First-principles data

formula  space group  system  theory  remark  result  expt.
AlYF6  Fm-3m, no. 225  (001) biaxial strain, ε = +3%  DFT (r2SCAN)  -  strain energy per atom 21.79 meV/atom; mean in-plane stress (negative in compression) 6.880 GPa  -
MnP-type PdSi  Pnma, no. 62  -2.4% uniaxial strain parallel to [001]  DFT (r2SCAN)  -  length of lattice vector a 5.572 Å; lattice constant b 3.522 Å; c-axis length 5.991 Å; density ρ 7.598 g/cm³; average nearest-neighbor distance ⟨d_NN⟩ 2.430 Å; smallest first-neighbour distance of palladium 2.430 Å  PdSi (Pnma): a = 5.65, b = 3.4, c = 6.15 Å (powder, X-ray diffraction, on the paper's own axes); unstrained PdSi (MnP type, Pnma): density 7.693 g/cm³ (X-ray density)
Hf3Sr3Sb2P4  P-1, no. 2  -  DFT (r2SCAN)  -  density ρ 6.425 g/cm³; average nearest-neighbor distance ⟨d_NN⟩ 2.769 Å; length of lattice vector a 6.988 Å; lattice constant b 7.023 Å; c-axis length 7.432 Å; average Sr-site bond length (6 nearest neighbors) 3.124 Å  -
YCuSe2  P3m1, no. 156  -  DFT (r2SCAN)  -  ΔH_f -1.2 eV/atom  -
GaSc2N3  Pmmm, no. 47  constrained to the Sc2InN3 lattice  SCAN0  -  computed band-gap energy 2.6 eV  -
SrPb5S6  C2/m  -  DFT (PBEsol)  -  electron band mass 0.21 m0  -
zircon-type VLuO4  -  -  PET-MAD-S 1.6 (machine-learned potential)  -  cell volume per atom 13 Å^3/atom  volume 12.80 Å³/atom (298 K, diffraction)
Rb2TeO3  P321  -1.5% biaxial strain in the (0001) plane  hybrid DFT (HSE06)  without LO-TO splitting  highest Γ-point phonon frequency 795 cm⁻¹  -
ScTaN2  P63/mmc  -  DFT (r2SCAN)  -  mean density of states in a window of roughly ±0.2 eV centred on E_F 0.019 states/eV per atom  -
VB2  R-3m, no. 166  constrained to the WB2 lattice  DFT (r2SCAN)  without LO-TO splitting  highest Γ-point phonon frequency 883 cm⁻¹  -
HgLiKF6  P312, no. 149  -  TPSS  -  mean density of states in a window of roughly ±0.2 eV centred on E_F 1.130 states/eV per atom  -
Mn4TiNb  F-43m, no. 216  -  PET-OMat-S (machine-learned potential)  -  minimum optical phonon frequency ω_min at the Γ point (imaginary modes negative) 139.9 cm⁻¹  -